Simulation summary

MgZn3Se4 (Cm)
functional: vdW-DF
calculated band gap Eg: 1.8 eV

CdSc2O4 (Fd-3m), external pressure of 4 GPa
functional: evGW@r2SCAN
calculated band gap Eg: 5.2 eV

GeBr3 (R-3), cell parameters taken from SiBr3
functional: HLE16
calculated band gap Eg: 3.0 eV

La5Ag4Cd (P4/mmm)
functional: AM05
calculated band gap Eg: 0.0 eV

SrNiSO6 (P312)
functional: HSE06
calculated band gap Eg: 3.1 eV

Lu2NO (R-3m)
functional: HSE06
calculated band gap Eg: 0.0 eV

GaAlBAs3 (Cm)
functional: PBEsol
calculated band gap Eg: 0.6 eV

WCo5 (Amm2)
functional: r2SCAN
calculated band gap Eg: 0.0 eV

Mo2TiSe3Te3 (Cm), cell parameters taken from Hf2TiSe3Te3
functional: rev-vdW-DF2
calculated band gap Eg: 0.0 eV

body-centered tetragonal niobium(IV) oxide (I41/a)
functional: HSE06
calculated band gap Eg: 1.5 eV
experimental value: band gap = 0.88 eV

pyrochlore Lu2Pt2O7
functional: rSCAN
calculated band gap Eg: 1.9 eV

Cd2Bi2O7 (C2/m)
functional: MS2
remark: doubtful: the gap is so narrow that the bands may be crossed or inverted
calculated band gap Eg: 0.0 eV

C14H8Se2 (P21/c), +2% biaxial (100) strain at constant perpendicular cell length
functional: GW (G₀W₀@r2SCAN)
calculated band gap Eg: 4.3 eV

ZnInSnN3 (Cc)
functional: HSE06
calculated band gap Eg: 1.1 eV

wurtzite zinc polonide, under biaxial strain of +2% in the (0001) plane
functional: HSE06
calculated band gap Eg: 0.3 eV

InGa4P4Sb (Imm2), +2% biaxial strain in the (001) plane
functional: PBEsol
remark: doubtful: the gap is so narrow that the bands may be crossed or inverted
calculated band gap Eg: 0.1 eV

dimanganese trisulfide (Mn2S3) (R-3c), external pressure of 3 GPa
functional: mBEEF
calculated band gap Eg: 0.0 eV

NdAlSi2 (P-3m1)
functional: HISS
calculated band gap Eg: 0.0 eV

Ag3GeF7 (R3m)
functional: TASK
calculated band gap Eg: 2.1 eV

SrZnC2O6 (R-3)
functional: HSE06
calculated band gap Eg: 6.0 eV

CrB-type NbB (Cmcm), +3% biaxial strain in the (010) plane
functional: AM05
calculated band gap Eg: 0.0 eV
experimental value: unstrained NbB (Cmcm): band gap = 0 eV (a metal, no gap)

VWAl (P3m1)
functional: LDA
calculated band gap Eg: 0.0 eV

K2CaSnO4 (P2/m)
functional: HSE06
calculated band gap Eg: 3.7 eV

Cd3SnZnTe5 (R3m)
functional: HISS
calculated band gap Eg: 0.0 eV

inverse perovskite Sr3SnO, -3% biaxial (001) strain at constant perpendicular cell length
functional: AM05
calculated band gap Eg: 0.0 eV

AgCuBi (I4/mmm), uniaxial strain ∥ [100]: +2.4%, transverse dimensions constant
functional: PBEsol
calculated band gap Eg: 0.0 eV

HgZnSeTe (P-4m2)
functional: PBEsol
calculated band gap Eg: 0.0 eV

silver sesquioxide (Ag2O3) (Fdd2), applied [010]–[001] shear of +3.38%
functional: PBEsol
calculated band gap Eg: 0.4 eV

BaPd2S4 (P21/m), +1.6% biaxial (001) strain at constant perpendicular cell length
functional: HSE06
calculated band gap Eg: 1.7 eV

Mg7S5Se2 (R-3m), under biaxial strain of -1.6% in the (0001) plane
functional: PBEsol
calculated band gap Eg: 1.8 eV

Sr2ZrPbO6 (P21/c)
functional: HSE06
calculated band gap Eg: 3.7 eV

LaTiNi2Ge2 (P-3m1)
functional: rVV10
calculated band gap Eg: 0.0 eV